When Ti2N2O (Cmc21) is calculated with SevenNet-0 (machine-learned potential) (remark: without LO-TO splitting), the maximum zone-center phonon frequency (no LO-TO splitting) is 726 cm-1.

We ran PET-MAD-S 1.6 (machine-learned potential) on MoWNbSi6 (Fmm2) (remark: without LO-TO splitting) and found that its maximum zone-center phonon frequency (no LO-TO splitting) is 411 cm-1.

When rock-salt TiN (Fm-3m) is calculated with DFT-PBE (remark: without LO-TO splitting), the maximum zone-center phonon frequency (no LO-TO splitting) is 502 cm-1.

We ran PET-MAD-S 1.6 (machine-learned potential) on an ultrathin sheet of gallium(II) telluride (remark: without LO-TO splitting) and found that its maximum zone-center phonon frequency (no LO-TO splitting) is 289 cm-1.

We ran DFT-PBE on Al2PtTi (Fm-3m) (remark: without LO-TO splitting) and found that its maximum zone-center phonon frequency (no LO-TO splitting) is 316 cm-1.

When PbCoNb (F-43m) (+4.5% equibiaxial strain in (110), other strain components zero) is calculated with PET-OMAD-S (machine-learned potential) (remark: without LO-TO splitting), the maximum zone-center phonon frequency (no LO-TO splitting) is 203 cm-1.

When InGaSe2 (R3m) is calculated with DFT (LDA) (remark: without LO-TO splitting), the maximum zone-center phonon frequency (no LO-TO splitting) is 271 cm-1.

When PtS2 (P-3m1) is calculated with PET-MAD-S 1.6+D3(BJ) (machine-learned potential) (remark: doubtful: it relaxed to a cell whose proportions differ from the given one's by over 8%; without LO-TO splitting), the maximum zone-center phonon frequency (no LO-TO splitting) is 352 cm-1. In the lab, PtS2 (P-3m1) shows a highest zone-centre phonon of 343 cm⁻¹ (film, Raman).

When an ultrathin sheet of ferrous selenide (biaxial strain ε∥ = +0.8%) is calculated with PET-OMat-S (machine-learned potential) (remark: without LO-TO splitting), the maximum zone-center phonon frequency (no LO-TO splitting) is 306 cm-1.

When PbScPBr2 (P-6m2) (pressure: 1.5 GPa) is calculated with rVV10 (remark: without LO-TO splitting), the maximum zone-center phonon frequency (no LO-TO splitting) is 401 cm-1.

We ran MACE-MPA-0+D3(BJ) (machine-learned potential) on bismuth telluride chloride (P63mc) (ε = +1.5% along [0001], all other strain components zero) (remark: without LO-TO splitting) and found that its maximum zone-center phonon frequency (no LO-TO splitting) is 211 cm-1.

When Ni4PtPdFe2 (Pmm2) is calculated with PET-OMat-S (machine-learned potential) (remark: without LO-TO splitting), the maximum zone-center phonon frequency (no LO-TO splitting) is 255 cm-1.